Computed values

## rutile MgF<sub>2</sub> in P4<sub>2</sub>/mnm, #136, uniaxial strain ∥ [110]: +1.6%, transverse dimensions constant
GW (G₀W₀@PBE) results
calculated band-gap energy: 11.01 eV
expt.: unstrained MgF2 (P42/mnm): band gap = 12.0 eV

## GeSiN2O in Cm, +3% biaxial strain in the (001) plane
DFT-LDA results
volume per atom: 13.2 Å^3/atom

## tetragonal BaAl<sub>2</sub>ZrO<sub>6</sub> in P4/mmm, #123
SevenNet-l3i5 (machine-learned potential) results
B<sub>0</sub>: 186 GPa

## orthorhombic HfZrSiGeO<sub>8</sub> in Imm2, #44
DFT (PBE) results
electron effective mass m*: 0.43 mₑ

## ZrZn2Al in P4/mmm, on the lattice of ZrZn2Ga
DFT (PBEsol) results
calculated band-gap energy: 0.00 eV

## Pb6S5Se in Amm2, at 1 GPa
DFT (PBEsol) results
remark: doubtful
electron effective mass m*: 0.14 mₑ

## rhombohedral In<sub>3</sub>ScO<sub>6</sub> in R3, #146
DFT (PBE) results
electron effective mass m*: 0.26 mₑ

## tetragonal Pb<sub>2</sub>RuNbO<sub>6</sub> in P4/mmm, #123
DFT (PBE) results
total magnetic moment per atom: 0.11 Bohr magnetons per atom

## Ge15Si in Pm, -3% uniaxial strain along [010]
RPBE results
calculated band-gap energy: 0.00 eV

## Eu2Zn3Sn in Pmc21
PBE+U results
volume per atom: 24.9 Å^3/atom

## Tl3AsSe2S in Cm, +2.25% biaxial strain in the (001) plane
rSCAN results
calculated min. direct gap: 0.976 eV

## cubic CdZnIn<sub>4</sub>O<sub>8</sub> in F-43m, #216, (110) plane strained biaxially by -1%
DFT (PBEsol) results
volume per atom: 13.1 Å^3/atom

## hexagonal La<sub>2</sub>O<sub>3</sub> in P-3m1, #164
r2SCAN+D3(BJ)-ATM results
calculated min. direct gap: 4.342 eV
expt.: La2O3 (C-form, Ia-3): optical gap = 5.6 eV (film, onset of strong absorption, UV absorption edge)

## CuAu-type InGaP<sub>2</sub>
DFT-LDA results
single-crystal elastic constant C33: 120.3 GPa
single-crystal elastic constant C44: 55.07 GPa
Poisson's ratio (Voigt–Reuss–Hill average): 0.272
Vickers hardness H<sub>V</sub> from an empirical formula: 6.443 GPa
longitudinal wave speed c<sub>L</sub> in a polycrystal: 5.435 km s⁻¹
transverse sound velocity v<sub>t</sub> of the polycrystalline aggregate: 3.043 km s⁻¹

## cubic CsPbF<sub>3</sub> in Pm-3m, #221, (001) plane strained biaxially by +1%
DFT (PBE) results
volume per atom: 23.8 Å^3/atom
expt.: unstrained CsPbF3 (Pm-3m): volume = 21.77 Å³/atom (diffraction)

## HfZrO4 in Pc, -2.4% biaxial strain in the (001) plane
GW (G₀W₀@PBEsol) results
calculated band-gap energy: 5.73 eV

## trigonal TiVS<sub>4</sub> in P-3m1, #164
PBE+D3(BJ) results
enthalpy of formation: -1.18 eV per atom

## NiMn2Zn in P4/mmm
AM05 results
total magnetic moment per atom: 1.78 Bohr magnetons per atom

## trigonal Cu<sub>2</sub>AlGaO<sub>4</sub> in P-3m1, #164
SevenNet-l3i5 (machine-learned potential) results
lowest zone-centre optic mode frequency (negative when imaginary): 61.02 cm-1

## Li2AuCuCd4 in R3m
DFT (PBEsol) results
DOS within ~0.2 eV of E<sub>F</sub>: 0.281 states/eV per atom

## cuprite Cu<sub>2</sub>O
r2SCAN meta-GGA results
calculated min. direct gap: 0.794 eV
expt.: band gap = 2.17 eV (300 K, direct)

## Zn6SSe3Te2 in P3m1, at 4.5 GPa
DFT (PBE) results
electron effective mass m*: 0.11 mₑ

## orthorhombic Zr<sub>3</sub>N<sub>2</sub>O<sub>3</sub> in Cmc2<sub>1</sub>, #36, (001) plane strained biaxially by +2.25%
DFT (PBEsol) results
cell parameter a: 4.041 Å
unit-cell parameter b: 10.93 Å
cell parameter along the c axis: 10.55 Å
density ρ: 4.985 g/cc
mean nearest-neighbor separation: 2.095 Å
minimum first-shell coordination distance d<sub>min</sub> of Zr: 2.039 Å

## trigonal CuBiSbCl in P3m1, #156
revPBE+D3 results
remark: doubtful: it includes the strain energy of another functional's geometry
enthalpy of formation: -0.10 eV per atom

## Ga5AlP3As3 in Cm, -1% uniaxial strain along [100]
DFT (PBEsol) results
volume per atom: 21.3 Å^3/atom

## tetragonal TiO<sub>2</sub> in P4<sub>2</sub>/nmc, #137
DFT-LDA results
enthalpy of formation: -3.30 eV per atom
expt.: TiO2 (rutile, P42/mnm): formation enthalpy = -218 kcal/mol

## 2H-CuGaO<sub>2</sub> in P6<sub>3</sub>/mmc, #194
r2SCAN+D3(BJ) results
remark: doubtful
orientationally averaged effective hole mass (harmonic average): 3.616 mₑ

## tetragonal HfNbGe<sub>2</sub>O<sub>8</sub> in I-4m2, #119
DFT (PBE) results
density ρ: 6.346 g/cc
mean nearest-neighbor separation: 1.840 Å
cell parameter a: 6.728 Å
cell parameter along the c axis: 6.297 Å
average distance from the Nb site to its 8 nearest neighbors: 2.182 Å

## monoclinic CsGeFI<sub>2</sub> in Pm, #6
DFT (PBEsol) results
calculated min. direct gap: 0.897 eV

## Cd3SSeTe in Cm
DFT (PBE) results
electron effective mass m*: 0.06 mₑ

## K2WO4 in C2/m
DFT (PBEsol) results
calculated min. direct gap: 4.770 eV

## TaMoP2Cl2 in P-6m2, at a pressure of 2 GPa
PBE+D3(BJ) results
DOS within ~0.2 eV of E<sub>F</sub>: 0.646 states/eV per atom